Simulation summary

| Formula | Symmetry | Case | Method | Remark | Result | experiment |
|---|---|---|---|---|---|---|
| Nb2LiNaO6 | R3 | uniaxial strain ε = -2.4% along [0001] | PBEsol | - | calculated band gap 3.1 eV | - |
| hexagonal lanthana | - | -3% biaxial strain parallel to (11-20) | PBE | - | volume 16 Å³/atom | unstrained La2O3 (Ia-3): volume = 18.62 Å³/atom (diffraction) |
| Sb2Se3 | Pnma | +3% uniaxial strain along [010], other dimensions held | PBE+D3(BJ) | doubtful | mean electron mass 0.25 m_e | unstrained Sb2Se3 (Pnma): electron mass = 2.2 m_e |
| Au2GeP2 | Cmcm | - | MACE-MPA-0 (machine-learned potential) | without LO-TO splitting | top optical phonon 493 cm-1 | - |
| SnSi2O6 | C2 | +1.2% biaxial strain parallel to (010) | MACE-MPA-0 (machine-learned potential) | - | volume 15 Å³/atom | - |
| Zn7HgSe6Te2 | Amm2 | - | Stillinger-Weber (force field) | without LO-TO splitting | top optical phonon 322 cm-1 | - |
| SiGe | P3m1 | (0001) biaxial strain, ε_∥ = +1.5%, ε_⊥ = 0 | PET-OMAD-S (machine-learned potential) | - | energy relative to the unstrained cell 5.487 meV/atom; mean in-plane stress, positive in tension 2.675 GPa | - |
| AlScGaInO6 | Cm | +0.75% biaxial strain parallel to (001) | PBE | - | mean electron mass 0.33 m_e | - |
| Ba3CoPtO6 | C2/c | - | r2SCAN | - | largest spin moment on one atom 2.650 μB | - |
| Pb2Si3C5 | P3m1 | at the lattice parameters of Sn2Si3C5 | optB88-vdW | - | calculated band gap 0.8 eV | - |
| Zn2BiBr | R-3m | - | MACE-MPA-0 (machine-learned potential) | doubtful: it relaxed to a cell whose proportions differ from the given one's by over 8% | volume 25 Å³/atom | - |
| Sn3STe2 | I4/mmm | - | PET-MAD-S 1.6 (machine-learned potential) | - | bulk modulus 41 GPa | - |